{"compound": "MoPd3", "space_group": "R-3m, No. 166", "system": "strained +2.25% in shear between [1-100] and [11-20]", "method": "SevenNet-l3i5 (machine-learned potential)", "lowest optical phonon frequency at Γ (imaginary shown as negative) [cm-1]": 56.33}
{"compound": "Ga2InAsSb2", "space_group": "Imm2, No. 44", "system": "under uniaxial strain of +3% in the [001] direction", "method": "r²SCAN", "lowest optical phonon frequency at Γ (imaginary shown as negative) [cm-1]": 47.56}
{"compound": "Y6LuScO2", "space_group": "Fm-3m, No. 225", "method": "MACE-MPA-0 (machine-learned potential)", "lowest optical phonon frequency at Γ (imaginary shown as negative) [cm-1]": 34.78}
{"compound": "In3AlP2Sb2", "space_group": "Pmm2, No. 25", "method": "PBEsol", "average volume per atom [Å3/atom]": 28}
{"compound": "As3PTe6", "space_group": "Pm, No. 6", "method": "HSE12s", "calculated direct band gap [eV]": 0.316}
{"compound": "CsLaS2O8", "space_group": "P-3m1, No. 164", "method": "PBEsol", "stiffness matrix element C33 [GPa]": 21.86, "stiffness matrix element C44 [GPa]": 9.07, "isotropic Poisson ratio (VRH)": 0.279, "polycrystalline longitudinal sound velocity [km/s]": 3.275, "transverse sound velocity v_t of the polycrystalline aggregate [km/s]": 1.812, "θ_D^el [K]": 222.3}
{"compound": "Mg2Cu3Sb", "space_group": "R-3m, No. 166", "method": "PBEsol", "average volume per atom [Å3/atom]": 16}
{"compound": "MgCdZnS3", "space_group": "P3m1, No. 156", "method": "HSEsol", "calculated E_g [eV]": 2.7}
{"compound": "ScHfTi2N4", "space_group": "P2/m, No. 10", "method": "PBEsol", "θ_D^el [K]": 748.4}
{"compound": "LaAgPt2Tl2", "space_group": "Cccm, No. 66", "method": "r²SCAN", "remark": "without LO-TO splitting", "maximum zone-center phonon frequency (no LO-TO splitting) [cm-1]": 186}
{"compound": "tetragonal Cu2HgI4", "system": "under uniaxial strain of +1.5% in the [001] direction", "method": "r²SCAN", "average volume per atom [Å3/atom]": 34, "experimental value": "unstrained Cu2HgI4 (I-42m): volume 32.45 Å³/atom (diffraction)"}
{"compound": "MnMg3Se4", "space_group": "P-42m", "method": "r²SCAN", "ΔE_f [eV per atom]": -1.3}
{"compound": "Lu3GaAlN5", "space_group": "I4mm, No. 107", "method": "DD-r²SCANH", "calculated direct band gap [eV]": 1.058}
{"compound": "Sn2TeSe5S", "space_group": "Cm, No. 8", "method": "SCAN", "directional harmonic mean hole mass ⟨1/m_h*⟩⁻¹ [mₑ]": 0.646}
{"compound": "Al4NP2As", "space_group": "P-4m2, No. 115", "method": "r²SCAN", "remark": "doubtful", "directional harmonic mean hole mass ⟨1/m_h*⟩⁻¹ [mₑ]": 0.354}
{"compound": "HfSn4S6Se4", "space_group": "P3m1", "system": "+0.75% biaxial strain in the (0001) plane", "method": "r²SCAN+D3(BJ)", "remark": "without LO-TO splitting", "maximum zone-center phonon frequency (no LO-TO splitting) [cm-1]": 346}